DFT results

With DFT (r2SCAN), we obtain for the (110) surface of BaSnBi2 (Cmcm) (9.0 Å film) an E$_{surf}$ of 0.46 J/m^2.
With PBEsol+D3(BJ), we obtain for Cd$_2$Mg$_2$S$_3$Se (Cm) (remark: doubtful: it includes the strain energy of another functional's geometry) a ΔE$_f$ of -1.00 eV per atom.
With r2SCAN+rVV10, we obtain for a neutral Au antisite on the vanadium site (Au$_{V}$) in AuV (P4/nmm) (32-atom simulation cell) an electronic DOS in a window of about ±0.4 eV centered on the Fermi energy of 0.950 states/eV per atom.
Calculations on Mo3Ir (Pm-3n) with PBEsol+DMFT yield a max. long-lived d moment (PM state) of 0.122 μB and a maximum instantaneous local moment of a d shell of 1.768 μB.
Calculations on InCu$_2$Rh (I$\bar{4}$m2) with DFT (PBEsol) yield a θ$_D$ from elastic constants of 301.9 K.
With hybrid DFT (HSE06), we obtain for the (010) surface of InAl3P2As2 (Cm) (10.0 Å film) an ionization potential of 5.89 eV.
With hybrid DFT (HSE06), we obtain for a thin (110)-oriented layer of In$_5$Ag (around 9 angstroms thick, outermost indium swapped out for gallium) an electronic DOS in a window of about ±0.2 eV centered on the Fermi energy of 0.335 states/eV per atom.
With DFT (r2SCAN), we obtain for the (11$\bar{2}$0) Ba$_2$PI surface (R$\bar{3}$m) (slab thickness = 9.4 Å) an E$_{surf}$ of 0.55 J/m^2.
Calculations on Fr$_5$HF$_4$ (I4/m) with r2SCAN+D4+SOC yield a ΔE$_f$ of -2.29 eV per atom.
With DFT (r2SCAN), we obtain for a neutral Ge-site vacancy (V$_{Ge}$) (next to 6 Pt and 1 Ru) in NiPt$_4$RuGe$_4$ (Amm2) (30-atom simulation cell) an electronic DOS in a window of about ±0.4 eV centered on the Fermi energy of 0.478 states/eV per atom.
Calculations on the (001) In$_4$Ag surface (I4/m) (slab thickness = 4.9 Å) with N12 yield an E$_{surf}$ of 0.48 J/m^2.
Calculations on the (110) surface of Fe3Al2B2 (Cmmm) (5.7 Å film) with DFT (r2SCAN) yield an electronic DOS in a window of about ±0.2 eV centered on the Fermi energy of 0.463 states/eV per atom, a spin polarisation of the electronic states near the Fermi level of -6.75 % and a highest spin magnetic moment among all atomic sites of 2.518 μB.
Calculations on the (0001) InPt$_3$ surface (P6$_3$/mmc) (slab thickness = 11.5 Å) with hybrid DFT (HSE06) yield an electronic DOS in a window of about ±0.2 eV centered on the Fermi energy of 0.558 states/eV per atom.
Calculations on a Sn-for-Ga substitution (Sn$_{Ga}$) in GaCo$_2$Zr$_5$ (I4/mcm) (1 out of 4) with MS-PBEl yield an electronic DOS in a window of about ±0.4 eV centered on the Fermi energy of 1.152 states/eV per atom.
With DFT (PBEsol), we obtain for Al2InGaTeSeS2 (Pm) a bulk modulus B of 28 GPa.
Calculations on the (110) Cu$_2$RuSc$_8$ surface (C2/m) (slab thickness = 8.9 Å) with hybrid DFT (HSE06) yield a theoretical energy gap of 0.00 eV.
With HISS, we obtain for the (010) surface of W2B3 (Imm2) (12.3 Å film) an electronic DOS in a window of about ±0.2 eV centered on the Fermi energy of 0.256 states/eV per atom.
Calculations on a Hg-for-Au substitution (Hg$_{Au}$) in ZnAuGe (F$\bar{4}$3m) (1 out of 8) with r2SCAN+rVV10 yield an electronic DOS in a window of about ±0.4 eV centered on the Fermi energy of 0.266 states/eV per atom.
With rev-vdW-DF2, we obtain for Bi substituting for Ge (site 2 of 3) in Ca2Pt3PdGe4 (C222) (1 in 12) an electronic DOS in a window of about ±0.4 eV centered on the Fermi energy of 0.482 states/eV per atom.
With DFT (r2SCAN), we obtain for the (001) surface of EuNiSi2 (Cmcm) (6.0 Å film) (remark: not the ground state) a work function φ of 3.82 eV.
With DFT (r2SCAN), we obtain for TiHf$_3$S$_4$ (Fmm2) a ρ$_{calc}$ of 8.920 g cm⁻³, an average nearest-neighbor distance of 2.562 Å, a mean nearest-neighbour (NN) distance of titanium for a coordination number of 6 of 2.561 Å and a mean nearest-neighbour (NN) distance of hafnium for a coordination number of 6 of 2.578 Å.
In experiments on bulk ZrSe2 (P-3m1), the smallest direct gap is 1.61 eV. Calculations on a nanosheet of ZrSe$_2$ (zirconium(IV) selenide) (R$\bar{3}$m) (layer count 1) with HSE06+D3 yield a theoretical E$_g$^dir of 1.906 eV and a harmonic mean of the directional hole effective masses of 0.194 mₑ.
Calculations on the (110) surface of MgIrRhAl (F-43m) (10.7 Å film) with r2SCAN+SOC (remark: doubtful: it includes the strain energy of another functional's geometry) yield an E$_{surf}$ of 2.13 J/m^2.
Calculations on GaInTi$_4$ (C2/m) with DFT (LDA) (remark: doubtful: it includes the strain energy of another functional's geometry) yield a ΔE$_f$ of -0.27 eV per atom.
Calculations on Au4SiGeO6 (P1) with GW (G₀W₀@PBEsol) yield a strong optical absorption onset E$_{onset}$ at 10 μm⁻¹ of 3.756 eV, a reflectance (589 nm) of 16.11 %, an index of refraction n for 589 nm light of 2.341, a k at 589 nm of 0.009, an index of refraction n for 193 nm light of 1.976 and a k at 193 nm of 1.076.
With MACE-MPA-0 (machine-learned potential), we obtain for the (101) Zn$_3$Ni$_2$Rh surface (P4/mmm) (slab thickness = 11.0 Å) an E$_{surf}$ of 1.82 J/m^2.
Calculations on Al$_4$GaPt (I4$_1$/amd) with DFT (LDA) (remark: doubtful: it includes the strain energy of another functional's geometry) yield a ΔE$_f$ of -0.49 eV per atom.
Calculations on a neutral Ba antisite on the Ga site (Ba$_{Ga}$) in Al$_4$GaBa$_2$Si$_3$ (P$\bar{4}$m2) (relative to the pure elements, supercell of 40 atoms) with r2SCAN+SOC (remark: doubtful: it includes the strain energy of another functional's geometry) yield a defect formation enthalpy ΔH$_f$ of 3.59 eV.
With DFT (r2SCAN), we obtain for ReNb$_3$Se$_8$ (Cm) an electronic DOS in a window of about ±0.4 eV centered on the Fermi energy of 0.271 states/eV per atom, a spin polarisation of the electronic states near the Fermi level of -25.57 % and a highest spin magnetic moment among all atomic sites of 0.533 μB.
Calculations on a neutral Se-site vacancy (V$_{Se}$) (next to 1 Pt and 2 Sn) in a sheet of Pt$_2$Sn$_2$TiSe$_{10}$ (30-atom simulation cell) with optB88-vdW yield a work function φ of 5.24 eV.
With DFT (r2SCAN), we obtain for a (110)-oriented surface of PbHfO$_3$ (lead hafnium oxide) (C2/m) (slab thickness = 14.9 Å) an electron affinity of 2.27 eV.
Calculations on a Sn-for-Ge substitution (Sn$_{Ge}$) (8-fold site) in InPt$_4$Y$_2$Ge$_3$ (C222) (1 out of 9) with DFT (PBEsol) yield an energy of substitution of -0.08 eV.